DFT results

HSE06 gives Rb<sub>4</sub>GaI<sub>5</sub> [I4] a lattice constant a of 11.53 Å, a c-axis lattice parameter of 7.396 Å, a ρ<sub>calc</sub> of 3.534 g cm⁻³, a mean nearest-neighbour distance of 3.466 Å and a shortest interatomic contact of 3.058 Å.
r2SCAN predicts that Li substituting for Cu in chalcopyrite CuGaS2 [I-42d] (1 in 10) has a substitution energy E<sub>sub</sub> of -1.88 eV.
r2SCAN gives a selenium dopant on a tellurium site in NaAu<sub>3</sub>TiTe<sub>4</sub> [P-43m] (1 in 16) a substitution energy E<sub>sub</sub> of -0.36 eV.
r²SCAN+SOC gives a neutral carbon vacancy (site 2 of 2) in Nb<sub>2</sub>CN [P3m1] (32-atom cell) a near-Fermi-level density of states (DOS, window half-width ≈ 0.4 eV) of 0.382 states/eV per atom.
PBEsol gives A15 Ta<sub>3</sub>Sn a volume of 18.2 Å³/atom. Measurements on it find a volume of 18.36 Å³/atom (diffraction).
r2SCAN gives the (100) surface plane of ScPt<sub>2</sub>Zn [I-4m2] (7.6 Å film) a surface energy per unit area of 1.81 J/m2.
HISS predicts that a tellurium dopant on a selenium site (site 1 of 3) in a sheet of ordered HfS<sub>0.5</sub>Se<sub>1.5</sub> (1 in 18) has an EA of 4.84 eV.
BEEF-vdW gives Ca<sub>8</sub>CuNi<sub>3</sub> [Pm] a theoretical band gap of 0.00 eV.